First-principles data

scheelite-type BaWO4 (space group I41/a), Ru substituting for W, 25% Ru
functional: DFT-HSE06
computed widest gap near the Fermi level: 2.533 eV
computed gap between filled and empty levels: 2.533 eV
net spin moment of the cell: 2 μB
largest spin moment on one atom: 0.950 μB

Bi$_{2}$CuKS$_{4}$ (space group P2$_{1}$)
functional: r²SCAN0+SOC
computed widest gap near the Fermi level: 1.857 eV
computed gap between filled and empty levels: 1.857 eV

CN$_{2}$Zn (space group I$\bar{4}$2d)
functional: DFT-HSE06
computed widest gap near the Fermi level: 4.854 eV
computed gap between filled and empty levels: 4.854 eV
measured: band gap 4.32 eV (indirect gap)

TlMnAsI6 (space group P312), neutral As interstitial, 27-atom cell
functional: r²SCAN+rVV10
computed widest gap near the Fermi level: 0.752 eV
computed gap between filled and empty levels: 0.637 eV

trigonal Na3InCl6 (space group P-31c), Br substituting for Cl, 1 in 24
functional: DFT-HSE06
computed widest gap near the Fermi level: 4.942 eV
computed gap between filled and empty levels: 4.942 eV

In$_{3}$N$_{6}$Sc$_{2}$Y (space group Pmm2), neutral scandium antisite on the indium site (site 3 of 3), calculated in a cell of 24 atoms
functional: DD-RSH-CAM
computed widest gap near the Fermi level: 2.377 eV
computed gap between filled and empty levels: 2.377 eV

orthorhombic AgAlO$_{2}$, antimony dopant on an aluminum site, 1 out of 8
functional: HSE12
computed widest gap near the Fermi level: 2.715 eV
computed gap between filled and empty levels: 2.715 eV
measured: undoped AgAlO2 (orthorhombic β, Pna21): band gap 2.95 eV

SrTiF5 (space group C2/c), neutral Ti-on-Sr antisite, 28-atom cell
functional: DFT-HSE06
computed widest gap near the Fermi level: 4.090 eV
computed gap between filled and empty levels: 1.683 eV
net spin moment of the cell: 6 μB
largest spin moment on one atom: 1.693 μB

Ga$_{3}$InP$_{2}$Sb$_{2}$ (space group P$\bar{4}$m2), neutral indium antisite on the gallium site (next to 4 Sb), calculated in a cell of 32 atoms
functional: MN12-SX
computed widest gap near the Fermi level: 0.576 eV
computed gap between filled and empty levels: 0.576 eV

Br$_{2}$CuFeI$_{2}$ (space group C2), neutral helium interstitial defect, calculated in a cell of 30 atoms
functional: r²SCANh
remark: not the ground state
computed widest gap near the Fermi level: 1.323 eV
computed gap between filled and empty levels: 1.323 eV
net spin moment of the cell: 25 μB
largest spin moment on one atom: 3.840 μB

GaI$_{4}$Y (space group C2/m), neutral iodine-site vacancy (next to 2 Ga and 1 Y), calculated in a cell of 36 atoms
functional: RS-DDH
remark: doubtful: the k-mesh, or the interpolation on it, may be too coarse
computed widest gap near the Fermi level: 1.812 eV

CaYAgS3 (space group C2/m), P substituting for S (next to 4 Ag and 2 Y), 1 in 18
functional: DFT-r2SCAN
computed widest gap near the Fermi level: 0.648 eV
computed gap between filled and empty levels: 0.000 eV